formula  symmetry  theory  formation enthalpy [eV/atom]  observed
BiNa3O5Sr  No. 2  DFT (r2SCAN)  -1.81  -
Au2BaCaGe2  No. 164  DFT (r2SCAN)  -0.73  -
AuCuSe4  No. 11  DFT (r2SCAN)  -0.12  -
GdHgCd  P63/mmc  DFT (PBE)  -0.42  -
BCuFNiO3  No. 7  r2SCAN+U  -1.81  -
HfNi2Te2  No. 166  DFT (r2SCAN)  -0.51  -
B2Mg2Rh5Ti  No. 127  DFT (r2SCAN)  -0.69  -
F12K2Pd3  No. 2  DFT (r2SCAN)  -1.85  -
FeGd6Te2  No. 189  DFT (r2SCAN)  -0.70  -
molybdenum ditelluride  No. 194  r2SCAN+rVV10  -0.29  MoTe2 (P21/m): formation enthalpy -0.2902 eV/atom (powder, 298.15 K, quoted from O'Hare and Hope)
LuMg3S5Tl  No. 10  r2SCAN+rVV10  -1.66  -
potassium tetrabromomercurate  No. 4  r2SCAN+rVV10  -1.36  K2HgBr4 (phase not stated): formation enthalpy -963.6 kJ/mol
Ba2HfSe4  Cmce  r2SCAN+D3  -2.05  -
BaMgAsH  P31m  DFT (PBE)  -0.82  -
F11PPb2Sr  No. 1  DFT-LDA  -2.98  -
cesium hexafluoromanganate(IV)  No. 225  r2SCAN+U  -2.95  -